Computed values

Task: estimate the vdW-DF3-opt1 result for BaSrMg4As4 (C2/m).
Answer: calculated bandgap 1.24 eV

Q: What does HSE06 hybrid DFT give for LaLuTa$_{2}$O$_{8}$ (C2)?
A: The calculated bandgap is 5.70 eV.

Task: estimate the SCAN0 result for InAl$_{2}$NAs$_{2}$ (P3m1).
Answer: calculated bandgap 0.98 eV

Task: estimate the r2SCAN meta-GGA result for MgSnSeO$_{6}$ (P312).
Answer: calculated bandgap 2.45 eV

Q: What does revPBE0 give for Pb3Hf2O7 (I4/mmm)?
A: The calculated bandgap is 3.79 eV.

Task: estimate the r2SCAN meta-GGA result for Na$_{2}$ZnGeSeS$_{3}$ (Cm) (keeping the Na$_{2}$ZnSnSeS$_{3}$ lattice).
Answer: calculated bandgap 1.38 eV

Q: What does r2SCAN meta-GGA give for beta-tellurium(VI) oxide (ε_[0001] = +0.8%, uniaxial) (remark: doubtful: two programs disagree under PBEsol)?
A: The calculated bandgap is 1.89 eV.
When unstrained TeO3 (R-3c) is measured, the optical gap is 3.1 eV (at an unstated temperature, by diffuse reflectance).

Q: What does GGA-PBEsol give for Y3TaSe7 (Cmcm)?
A: The calculated bandgap is 0.38 eV.

Task: estimate the GGA-PBEsol result for Ba$_{2}$Cu$_{3}$AgO$_{4}$ (C2/m) (at a pressure of 3 GPa).
Answer: calculated bandgap 1.49 eV

Q: What does r2SCAN+D3(BJ) give for IrIn6 (P4/mmm) (-1% biaxial strain in the (001) plane)?
A: The calculated bandgap is 0.00 eV.

Q: What does HSE06 hybrid DFT give for Cu$_{3}$HgAl$_{8}$ (Pm$\bar{3}$m)?
A: The calculated bandgap is 0.00 eV.

Q: What does HSE06 hybrid DFT give for Ba$_{3}$Pt$_{2}$AuAs$_{3}$ (R32)?
A: The calculated bandgap is 0.00 eV.

Task: estimate the HISS result for NbTi3C4 (Pmmm).
Answer: calculated bandgap 0.00 eV

Q: What does r2SCAN meta-GGA give for TiZn$_{2}$Sb (P4/mmm)?
A: The calculated bandgap is 0.00 eV.

Q: What does HSE06 hybrid DFT give for TaV$_{2}$SiC$_{4}$ (P3m1) (ε$_{biax}$ = +2% in the (10$\bar{1}$0) plane, all other strains zero)?
A: The calculated bandgap is 0.00 eV.

Q: What does HSE06 hybrid DFT give for RbBiSTe (R3m)?
A: The calculated bandgap is 1.95 eV.

Task: estimate the HSE06 hybrid DFT result for B2 LaZn.
Answer: calculated bandgap 0.00 eV
In experiments on it, the band gap is 0 eV (B2, a metal, no gap).

Task: estimate the DFT-LDA result for ScSi$_{2}$TaO$_{8}$ (I$\bar{4}$).
Answer: calculated bandgap 3.50 eV

Q: What does HSE12 give for SrAu5 (P6/mmm) (on the lattice of SrPt5)?
A: The calculated bandgap is 0.00 eV.

Q: What does HISS give for ordered WGe$_{0.25}$Si$_{1.75}$ (Pmm2)?
A: The calculated bandgap is 0.00 eV.

Q: What does DSH give for Mg$_{2}$CdZnSe$_{4}$ (P$\bar{4}$2m)?
A: The calculated bandgap is 3.29 eV.

Task: estimate the HSE06 hybrid DFT result for AgBiO$_{2}$ (P2$_{1}$/m).
Answer: calculated bandgap 2.33 eV

Q: What does HSE06 hybrid DFT give for Ba2FeH6 (Fm-3m)?
A: The calculated bandgap is 3.39 eV.

Q: What does rVV10 give for YSc2C2 (P-3m1)?
A: The calculated bandgap is 0.00 eV.

Q: What does HSE12s give for Rb$_{2}$AgRhH$_{6}$ (P$\bar{3}$m1) (-1.5% (0001) biaxial strain)?
A: The calculated bandgap is 3.46 eV.

Task: estimate the DD-RSH-CAM result for In5Al2As4P3 (R3m).
Answer: calculated bandgap 1.06 eV

Task: estimate the CAM-B3LYP result for silver bismuth sulphide (P$\bar{4}$m2) (keeping the AgInS$_{2}$ lattice).
Answer: calculated bandgap 3.15 eV
Experimentally, unstrained AgBiS2 (phase not stated) has a band gap of 0.9 eV (reflectivity).

Q: What does r2SCAN+rVV10 give for BaAuIn (P$\bar{6}$m2)?
A: The calculated bandgap is 0.00 eV.

Task: estimate the SCAN+rVV10 result for CsBrF$_{2}$ (Pnnm) (at a pressure of 8 GPa).
Answer: calculated bandgap 3.61 eV

Q: What does HSEsol give for HfSc3Ni2 (Fmm2)?
A: The calculated bandgap is 0.00 eV.

Q: What does HISS give for Ga$_{3}$AlAs$_{3}$Sb (R3m)?
A: The calculated bandgap is 1.07 eV.

Q: What does r2SCAN meta-GGA give for Hf$_{8}$CN (Fm$\bar{3}$m) (keeping the Ti$_{8}$CN lattice)?
A: The calculated bandgap is 0.00 eV.